## CrB-type NiB
DFT (PBE) results
volume: 8.1 A^3/atom
measured: volume = 8.02 Å³/atom (diffraction)

## InPbLi2 in I4/mmm
PET-MAD-S 1.6 (machine-learned potential) results
arithmetic mean of the Voigt and Reuss shear moduli: 14.82 GPa
VRH-averaged elastic modulus E: 38.96 GPa
highest Γ-point phonon frequency of the simulation cell: 308.4 cm^-1
E − E(P4/mmm order, 67% unlike pairs): -1.829 meV per atom
Hill-averaged Poisson ratio: 0.315
longitudinal sound speed in the polycrystalline material: 2.857 km/s

## Cu2Sb in P4/nmm, -1.5% uniaxial strain along [110]
DFT (PBEsol) results
calculated band-gap energy: 0.00 eV
measured: unstrained Cu2Sb (P4/nmm): band gap = 0 eV (a metal, no gap)

## SnZn2GeO6 in R3, +2% biaxial strain in the (0001) plane
DFT (PBE) results
total energy per atom referenced to zero strain: 9.561 meV per atom
mean in-plane stress (negative in compression): 6.953 GPa

## CuPtCo in P3m1, +3% biaxial strain in the (0001) plane
DFT (PBE) results
volume: 13.7 A^3/atom

## In2PN in P-4m2
DFT (PBEsol) results
volume: 20.5 A^3/atom

## TiV2NbO8 in Pm, +3% uniaxial strain along [001]
DFT (PBEsol) results
maximum first-shell bond length around niobium: 1.999 Å
mean transverse normal strain: -1.059 %

## hexagonal Ge2Sb2Te5 in P-3m1, +5.4% shear strain between [11-20] and [0001]
rev-vdW-DF2 results
average nearest-neighbor distance: 2.968 Å
shortest center-to-vertex distance in the Sb coordination polyhedron: 2.987 Å
maximum first-shell bond length around antimony: 3.207 Å

## NaCsH2 in R-3m
DFT (PBEsol) results
density: 3.086 g cm⁻³
average nearest-neighbor distance: 2.682 Å
unit cell dimension a: 3.839 Å
lattice parameter c: 19.98 Å
Na-site bond length averaged over the 6 nearest neighbours: 2.577 Å

## ScYB2O6 in R-3, +3% biaxial strain in the (0001) plane
DFT (PBE) results
volume: 11.4 A^3/atom

## AgAl in Pmmn, +1.2% biaxial strain in the (010) plane
DFT (PBEsol) results
remark: doubtful: it includes the strain energy of another functional's geometry
total energy per atom referenced to zero strain: 5.715 meV per atom

## WN in P6_3mc, -3.6% biaxial strain in the (0001) plane
PET-MAD-S 1.6 (machine-learned potential) results
volume: 11.3 A^3/atom
measured: unstrained WN (P-6m2): volume = 10.23 Å³/atom (diffraction)

## rock-salt AgBr in Fm-3m, started as P21/m
vdW-DF-C09 results
relative energy (rocksalt phase = 0): 0.13 meV per atom

## AlInSc3N5 in I4mm, +2% biaxial strain in the (110) plane
DFT (PBE) results
hole effective mass m_h* harmonically averaged over directions: 0.348 m_0

## PbHgMo4 in C2/m, at 3 GPa
DFT (PBEsol) results
maximum first-shell bond length around mercury: 3.306 Å
dilatation ΔV/V: -1.584 %

## CuInO in P4_322
MACE-MPA-0 (machine-learned potential) results
lowest q = 0 optical phonon frequency ν_opt (minus sign if imaginary): 21.39 cm^-1

## Mo2SSe3 in P3m1
rev-vdW-DF2 results
calculated E_g^dir: 1.154 eV

## CrNbO4 in Cmmm, +2.25% uniaxial strain along [010]
DFT (PBE) results
maximum first-shell bond length around niobium: 2.017 Å
mean transverse normal strain: -0.303 %

## TaLiP3O10H in C2
DFT (PBEsol) results
calculated band-gap energy: 0.28 eV

## Cr2Cs6O5 in Cm, +1% uniaxial strain along [100], other dimensions held
DFT (PBE) results
net magnetization: 0.31 μ_B/atom

## Ga2NP in P3m1
WC results
density of states within about 0.2 eV of the Fermi energy: 0.088 states/eV per atom

## Ga2Pb2Te5 in P-3m1, -2% biaxial strain in the (11-20) plane
DFT-LDA results
density of states within about 0.2 eV of the Fermi energy: 0.402 states/eV per atom

## MnBa2Ge2O8 in P4bm
PBE+U results
largest atomic spin magnetic moment: 2.920 Bohr magnetons

## Au2Ag2OSe in Amm2
DFT (PBE) results
volume: 22.0 A^3/atom

## LaAsO4 in I4_1/amd
HSE06+D3(BJ)-ATM results
calculated E_g^dir: 6.084 eV

## VRuO4 in Cmmm, -1.5% biaxial strain in the (001) plane
DFT (PBEsol) results
volume: 9.8 A^3/atom

## NbTiB4 in P6/mmm
PET-OMAD-S (machine-learned potential) results
arithmetic mean of the Voigt and Reuss shear moduli: 221.9 GPa
VRH-averaged elastic modulus E: 511.5 GPa
C11: 580.9 GPa
C12: 59.49 GPa
C13: 136.5 GPa
C33: 394.5 GPa

## SnO, ultrathin sheet, +1% biaxial strain in its plane
vdW-DF-cx results
calculated E_g^dir: 2.880 eV

## La8Te in P-62m, +4.5% biaxial strain in the (11-20) plane, other dimensions held
DFT (PBEsol) results
density of states within about 0.2 eV of the Fermi energy: 1.619 states/eV per atom
total energy per atom referenced to zero strain: 28.80 meV per atom
mean in-plane stress (negative in compression): 2.771 GPa

## WC-type MoC
r2SCAN meta-GGA results
volume: 10.3 A^3/atom

## FePtNi2 in P2/m, +0.75% biaxial strain in the (010) plane
DFT (PBEsol) results
maximum first-shell bond length around nickel: 2.676 Å
strain perpendicular to the (010) plane: -0.966 %

## PtPd2NiSi4 in Pm, +3% uniaxial strain along [010], other dimensions held
PET-OMAD-S (machine-learned potential) results
total energy per atom referenced to zero strain: 7.862 meV per atom
longitudinal stress in uniaxial tension (+) or compression (−): 5.874 GPa